{"compound": "AlB2N2P", "space_group": "I-4m2", "method": "HSE06@PBE", "calculated VBM–CBM gap [eV]": 1.9}
{"compound": "K4ZnAs2", "space_group": "R-3m", "method": "DFT-LDA", "me* [mₑ]": 0.23}
{"compound": "Sc2BiSb", "space_group": "P4/mmm", "method": "HSE06 hybrid DFT", "calculated VBM–CBM gap [eV]": 0.0}
{"compound": "rock-salt YS", "space_group": "Fm-3m", "experimental value": "volume = 20.65 Å³/atom (diffraction)", "method": "revTPSS", "V/N [A^3/atom]": 21}
{"compound": "B3 BeSe", "experimental value": "bulk modulus = 92.2 GPa", "method": "DFT (PBEsol)", "bulk modulus B [GPa]": 80}
{"compound": "rock-salt SrTe", "system": "ε_biax = +3.6% in the (111) plane, all other strains zero", "experimental value": "unstrained SrTe (Fm-3m): smallest direct gap = 3.6 eV (optical spectroscopy)", "method": "GLLB-SC", "calculated VBM–CBM gap [eV]": 3.5}
{"compound": "ZnTe", "space_group": "F-43m", "system": "-1% isotropic strain within the (110) plane", "experimental value": "unstrained ZnTe (F-43m): hole mass = 0.6 m_e (300 K)", "method": "PBEsol+D3(BJ)", "orientationally averaged effective hole mass (harmonic average) [mₑ]": 0.196, "energy difference ΔE with respect to the unstrained lattice [meV per atom]": 1.772, "average in-plane stress (tensile positive) [GPa]": -1.046}
{"compound": "wurtzite GaN", "system": "+1.5% isotropic strain within the (0001) plane", "experimental value": "unstrained GaN (P63mc): a = 3.18, c = 5.166 Å (300 K), density = 6.09 g/cm³ (298 K)", "method": "DFT (PBEsol)", "lattice constant a [angstrom]": 3.230, "unit cell dimension c [angstrom]": 5.147, "volumetric mass density [g/cc]": 5.978, "mean NN distance [angstrom]": 1.957, "min. N–1NN distance [angstrom]": 1.957, "longest N–neighbour distance in the first coordination sphere [angstrom]": 1.964}
{"compound": "MgZnSSe", "space_group": "Pmm2", "system": "ε_biax = +2.4% in the (010) plane, all other strains zero", "method": "GLLB-SC", "orientationally averaged effective hole mass (harmonic average) [mₑ]": 0.510}
{"compound": "Au", "space_group": "Fm-3m", "system": "under 3 GPa", "experimental value": "Au (Fm-3m) at ambient pressure: volume = 16.88 Å³/atom (293 K, diffraction)", "method": "DFT (PBE)", "V/N [A^3/atom]": 18}
{"compound": "YHf2B6", "space_group": "R-3m", "method": "PET-OMAD-S (machine-learned potential)", "transverse elastic wave velocity in the polycrystal [km s⁻¹]": 4.600, "Debye temperature ΘD from the average sound velocity [K]": 689.5}
{"compound": "Rb", "space_group": "Im-3m", "experimental value": "volume = 88.23 Å³/atom (77 K, diffraction)", "method": "DFT (PBEsol)", "V/N [A^3/atom]": 87}